Calculated properties

| crystal | symmetry | case | observed | theory | remark | net magnetic moment μ [μB per atom] |
|---|---|---|---|---|---|---|
| MnAl3 | Pm-3m | - | - | PBEsol | - | 0.49 |
| cubic V4GaSe8 | - | - | V4GaSe8 (rhombohedral lacunar spinel, R3m): saturation moment per atom 0.06462 μB (single crystal, in a saturating field, SQUID magnetometry) | HSE06 | - | 0.38 |
| ordered CrICl0.5Br1.5 | - | atomically thin sheet | - | PBE | - | 0.75 |
| A15 V3Ga | No. 223 | - | - | PBEsol | - | 0.00 |
| EuLiO2 | No. 166 | - | - | PBE | - | 1.50 |
| CdMnTe2 | No. 65 | (100) in-plane biaxial strain of +2% | - | PBE+rVV10L+U | - | 0.00 |
| Sr4CuNiO6 | No. 63 | - | - | r2SCAN | - | 0.00 |
| FeCoNi2 | No. 51 | - | - | r2SCAN | - | 1.48 |
| MnPtCo2Ni4 | No. 25 | - | - | PBE | - | 0.99 |
| TaMn3Zn4 | Cmmm | -0.75% biaxial strain in the (100) plane | - | PBEsol | - | 0.96 |
| ZrCrN2 | P4/mmm | - | - | PW91 | - | 0.71 |
| CuZn3O4 | Amm2 | - | - | PBE | - | 0.12 |
| Co2AgCu3 | No. 6 | - | - | RPBE | - | 0.56 |
| Mn3Fe3Ga2 | Amm2 | +3% biaxial strain in the (010) plane | - | PBEsol | - | 1.24 |
| AgMnGe2O6 | No. 3 | - | - | PBE+U | - | 0.00 |
| cubic SrRuO3 | No. 221 | - | SrRuO3 (perovskite): saturation moment per atom 0.32 μB (approximate, ground state) | LDA | not the ground state; doubtful | 0.04 |
| Mn6AlSi | No. 200 | cell parameters taken from Mo6AlSi | - | LDA | - | 2.10 |
| double perovskite Ba2FeMoO6 | Fm-3m | - | net moment 0.39 μB/atom (give or take 0.1, with Fe on 1.5% of the Mo sites, at 5 K, by SQUID magnetometry, on a polycrystal) | r2SCAN+rVV10 | - | 0.40 |
| spinel V3O4 | - | (001) in-plane biaxial strain of +1.2% | - | PBEsol | - | 0.94 |
| VSnSSe3 | No. 156 | - | - | LDA | - | 0.16 |
| Li3Co4O4F3 | I4/mmm | +2% biaxial strain in the (001) plane | - | PBE | - | 0.85 |
| RbLiCrO3 | No. 63 | - | - | PBE+U | - | 0.33 |
| Heusler FeCo2Ge | - | - | saturation moment per atom 1.525 μB (polycrystal, magnetometry) | r2SCAN | - | 1.50 |
| MnPd | No. 221 | - | - | revTPSS | not the ground state | 2.26 |